Simulation summary

compound	space group	system	theory	remark	result	observed
CrB-type CaSi	Cmcm, #63	-	PBEsol	-	lattice parameter a 4.477 Å; cell length b 10.66 Å; lattice parameter c 3.867 Å; theoretical density 2.453 g cm⁻³; avg. NN distance rNN 2.741 Å; shortest Si–X distance (X in the first shell) 2.431 Å	a = 4.59, b = 10.795, c = 3.91 Å (diffraction, on the paper's own axes), density 2.39 g/cm³ (orthorhombic, 298 K)
ReAg	Cmmm	-	AM05	-	calculated Eg 0.0 eV	-
Ca2HfRuO6	I4/m	-	PBEsol	-	theoretical density 6.311 g cm⁻³; avg. NN distance rNN 2.069 Å; lattice parameter a 5.483 Å; lattice parameter c 7.976 Å; Ca-site bond length averaged over the 12 nearest neighbours 2.785 Å	-
ReSSe	R3m, #160	-	optB88-vdW	without LO-TO splitting	top zone-centre optical mode 350 cm⁻¹	-
CsTlBrF₂	Imm2, #44	-1% axial strain in the [001] direction	PBE	-	calculated Eg 2.3 eV	-
ordered W₀.₅Mo₀.₅Se₂	P-6m2, #187	(0001)-plane biaxial strain: -1.6%	PBE+D3(BJ)	-	lattice parameter a 3.227 Å; lattice parameter c 12.84 Å; theoretical density 8.541 g cm⁻³; avg. NN distance rNN 2.523 Å; shortest W–X distance (X in the first shell) 2.527 Å; maximum first-shell W–neighbour separation r_max 2.527 Å	-
CoAuGa₃ intermetallic	P3m1, #156	-	LDA	-	theoretical density 10.40 g cm⁻³; avg. NN distance rNN 2.442 Å; lattice parameter a 4.095 Å; lattice parameter c 5.112 Å; average distance from the Ga site to its first coordination shell 2.632 Å	-
Fe2P-type Pt₂Ge	P-62m, #189	+2.25% axial strain in the [1-100] direction	optB86b-vdW	-	electronic DOS in a window of about ±0.2 eV centered on the Fermi energy 0.220 states/eV per atom	-
SnSiGe2O8	C2/c	-	RPBE	-	hole effective mass mh* harmonically averaged over directions 1.367 m_e	-
RbLaSn2O6	P4/mmm	-	PBEsol	without LO-TO splitting	top zone-centre optical mode 711 cm⁻¹	-
ordered MoS₁.₅Te₀.₅	P3m1, #156	-	GW (G₀W₀@PBE)	-	calculated Eg 0.6 eV	-
cesium nickel chloride Cs₃NiCl₅	I4/mcm, #140	-	SevenNet-l3i5+D3(BJ) (machine-learned potential)	-	V/N 34 Å³/atom	-
Sr2Cu3O4Br2	I4/mmm	-	MACE-MPA-0 (machine-learned potential)	-	V/N 19 Å³/atom	volume 18.22 Å³/atom (diffraction)
ordered SnGe₀.₅Si₁.₅N₄	Pm, #6	-3% biaxial (001) strain at constant perpendicular cell length	MACE-MPA-0 (machine-learned potential)	-	energy relative to the unstrained structure 21.30 meV per atom; average in-plane stress (σxx + σyy)/2 (tensile > 0) -9.347 GPa	-
α-quartz SiO₂	P3₁21, #152	-	PBEsol	without LO-TO splitting	top zone-centre optical mode 1140 cm⁻¹	highest zone-centre phonon 1157 cm⁻¹ (1.5 K, infrared reflectivity fit)
MgZnSn2O6	R3	+2% biaxial strain in the (0001) plane	PBEsol	-	strain perpendicular to the (0001) plane -1.586 %	-
gadolinium nickel boride GdNi₃B	Pm-3m, #221	-	PBEsol	-	net magnetization 1.5 μB per atom	-
face-centered cubic Pd	-	-	optB88-vdW	-	bulk modulus 170 GPa	bulk modulus 181 GPa (fcc, 298 K)
ordered In₀.₇₅Ga₀.₂₅P₀.₇₅As₀.₂₅	R3m, #160	(0001)-plane biaxial strain: -2%	LAK	-	calculated Eg 1.0 eV	-
Ca2CrO4	I4/mmm	-	PBEsol	-	electronic DOS in a window of about ±0.2 eV centered on the Fermi energy 0.343 states/eV per atom; spin polarisation in the vicinity of the Fermi level 89.52 %; maximum spin magnetic moment on a single atom 1.675 μB	-
ordered Ge₀.₇₅Si₁.₂₅C	Pm, #6	-	PBE	-	shortest Si–X distance (X in the first shell) 1.850 Å; maximum first-shell Si–neighbour separation r_max 2.546 Å	-
Y10Ge3Si3	P-62m	-	PBEsol	-	calculated Eg 0.0 eV	-
ordered Hf₀.₅Zr₀.₅O₂	Cmmm, #65	P = 12 GPa	PBE	-	calculated Eg 3.9 eV	-
cesium lead oxide Cs₂PbO₃	Cmc2₁, #36	P = 4 GPa	PBEsol	without LO-TO splitting	top zone-centre optical mode 604 cm⁻¹	-
CdHgAsCl	P3m1, #156	-	PBE+D3(BJ)	-	ΔHf -0.3 eV per atom	-
K2PtH6	Fm-3m	-	MACE-MPA-0 (machine-learned potential)	-	bulk modulus 23 GPa	-
tantalum niobium carbide TaNbC	P3m1, #156	-	r2SCAN	doubtful: the k-mesh, or the interpolation on it, may be too coarse	electronic DOS in a window of about ±0.2 eV centered on the Fermi energy 0.231 states/eV per atom	-
BiAs₅Se₂Te₇	-	2D form	LDA	-	electron affinity 4.8 eV	-
ordered Si₀.₅Sn₀.₅	P3m1, #156	-	PBEsol	-	C33 125.6 GPa; C44 33.53 GPa; VRH Poisson's ratio 0.243; empirical Vickers hardness estimate 5.758 GPa; longitudinal wave velocity of the polycrystalline aggregate 4.980 km s⁻¹; transverse elastic wave velocity in the polycrystal 2.901 km s⁻¹	-
RbFe₂Bi₂ intermetallic	I4/mmm, #139	FM ordering	r2SCAN	-	net magnetization 1.0 μB per atom	-
LiCaAgAl intermetallic	F-43m, #216	-	PBEsol	-	bulk modulus 47 GPa	-
Ga₄Al₄NP₇	Cm, #8	under +1.2% shear between [001] and [010]	HSE06@PBE	-	calculated Eg 0.9 eV	-